Within DFT (LDA), Pt2CuAl [Pmmm] (remark: doubtful) is found to have an average band velocity magnitude at EF of 8.562 10⁵ m/s.

Within DFT (r2SCAN), delta′-Ti2N [I41/amd] (-3% biaxial strain in the (100) plane) is found to have a length of lattice vector c of 8.588 Å, a crystallographic density Dx of 5.027 g/cm^3, a mean nearest-neighbour distance of 2.010 Å, a minimum first-shell coordination distance d_min of N of 2.007 Å, a largest N–ligand distance in the first coordination shell of 2.112 Å and a strain perpendicular to the (100) plane of 2.119 %. As measured, unstrained Ti2N (I41/amd) has a = 4.14, c = 8.805 Å (diffraction). As measured, unstrained Ti2N (P42/mnm) has a density of 4.913 g/cm³ (X-ray density).

Sn2CdMgSb4 [#82] was studied in DFT (r2SCAN), where its conduction-band effective mass equals 0.03 m_e.

Within DFT (r2SCAN), SnAu2S2Se [#36] is found to have a calculated bandgap energy of 1.6 eV.

Within DFT (r2SCAN), In4P3As [#156] (uniaxial strain ∥ [0001]: +2.4%) is found to have a lowest q = 0 optical phonon frequency ν_opt (minus sign if imaginary) of 41.39 cm⁻¹.

Within vdW-DF3-opt1, Fe2SiGe [#123] is found to have a density of states within about 0.2 eV of the Fermi energy of 0.329 states/eV per atom, an average band velocity magnitude at EF of 2.345 10⁵ m/s, a G_Hill of 84.67 GPa, an E_VRH of 226.2 GPa, an elastic stiffness c11 of 336.2 GPa and an elastic stiffness c12 of 217.9 GPa.

Au3Mg3Ge [#166] was studied in AM05, where its formation energy equals -0.3 eV per atom.

Within DFT-PBEsol, Zn2SiO4 [#74] is found to have a volume per atom of 10 Å³/atom. When Zn2SiO4 (R-3) is measured, the volume is 12.52 Å³/atom (diffraction).

Within HISS, ZrNbAs [I4/mmm] (-1.6% biaxial strain in the (001) plane) is found to have a calculated bandgap energy of 0.0 eV.

Within HSE06+D3(BJ), PtSnHfSe6 [#146] (at 4.5 gigapascals) is found to have a volume per atom of 21 Å³/atom.

Au2AgTeSe3I [#8] was studied in hybrid DFT (HSE06), where its calculated bandgap energy equals 1.5 eV.

BaCaN12 [Pm] was studied in PET-OMat-S (machine-learned potential), where its incompressibility equals 34 GPa.

Within DFT (r2SCAN), Ga5AgTe8 [#111] is found to have a crystallographic density Dx of 5.566 g/cm^3, a mean nearest-neighbour distance of 2.638 Å, a lattice constant a of 5.959 Å, a length of lattice vector c of 12.41 Å and an avg. NN distance at the Ag site (4 neighbors) of 2.770 Å.

RhPt5Zr4Y2 [#139] was studied in hybrid DFT (HSE06) (remark: doubtful: the cell and its end members may not have kept one structure), where its E_mix (ref. YZr2Rh3 and YZr2Pt3, both P4/mmm) equals -6.020 meV atom⁻¹.

Within HLE17, Ga7InSe6S2 [#156] is found to have a calculated bandgap energy of 1.4 eV.

stannite-type SnZnCu2Se4 (uniaxial strain ∥ [110]: -0.8%) was studied in DFT-PBEsol, where its mean transverse strain ε_trans equals 0.262 %.

TiSc2N3 [#139] was studied in DFT (r2SCAN), where its density of states within about 0.2 eV of the Fermi energy equals 0.220 states/eV per atom.

Bi2Sn3Cd3AsSb3 [#8] was studied in HISS, where its calculated bandgap energy equals 0.0 eV.

CaMg5P4 [P-3m1] (+2.4% biaxial strain in the (0001) plane) was studied in hybrid DFT (HSE06), where its calculated minimum direct energy gap equals 2.418 eV, its E_strained − E_unstrained equals 10.69 meV atom⁻¹ and its avg. in-plane stress (+ = tension) equals 3.354 GPa.

LaFeGe3 [I4mm] (-2.25% biaxial strain in the (001) plane) was studied in optB88-vdW, where its calculated bandgap energy equals 0.0 eV.

Within DFT (LDA), 1T-TiTe2 is found to have a volume per atom of 24 Å³/atom. Experimentally, it has a volume of 26.76 Å³/atom (diffraction).

CdBe4Te5 [#119] was studied in PET-OMat-S (machine-learned potential) (remark: without LO-TO splitting), where its highest-frequency Γ mode without LO–TO splitting equals 506 cm⁻¹.

Within hybrid DFT (HSE06), Pb4CGe3 [#115] (-1.5% (001) biaxial strain) is found to have a density of states within about 0.2 eV of the Fermi energy of 0.193 states/eV per atom, an E_strained − E_unstrained of 3.136 meV atom⁻¹ and an avg. in-plane stress (+ = tension) of -1.212 GPa.

Within DFT-PBEsol, CoIrRuTa [#47] is found to have a density of states within about 0.2 eV of the Fermi energy of 0.853 states/eV per atom, an average band velocity magnitude at EF of 3.966 10⁵ m/s, a G_Hill of 163.0 GPa, an E_VRH of 416.0 GPa, a Drude plasma energy ħω_p averaged over directions of 5.534 eV and an orientationally averaged ρλ figure of merit of 7.408 10⁻¹⁶ Ω m².

Within DFT-PBEsol, PbCdTl2Br6 [#146] (remark: without LO-TO splitting) is found to have a highest-frequency Γ mode without LO–TO splitting of 159 cm⁻¹.

Within DFT (r2SCAN), ZnCdS2 [#31] is found to have a formation energy of -0.9 eV per atom.

InCu2Zr [#47] was studied in DFT (r2SCAN), where its formation energy equals -0.1 eV per atom.

Within DFT-PBEsol, Ni2PtRhGe2 [#99] is found to have an incompressibility of 215 GPa.

KAu [Fm-3m] was studied in hybrid DFT (HSE06), where its calculated bandgap energy equals 2.6 eV.

MnCuGa [P63/mmc] was studied in DFT (r2SCAN) (remark: doubtful), where its volume per atom equals 14 Å³/atom.

Within hybrid DFT (HSE06), Ca6Te2Se3 [#12] is found to have a crystallographic density Dx of 3.631 g/cm^3, a mean nearest-neighbour distance of 2.999 Å, a lattice constant a of 7.478 Å, a lattice parameter b of 12.83 Å, a length of lattice vector c of 7.432 Å and a lattice parameter β (conventional cell) of 110.0 degrees.

Within hybrid DFT (HSE06), La4SiSeS2 [#10] (remark: doubtful: it includes the strain energy of another functional's geometry) is found to have a formation energy of -2.0 eV per atom.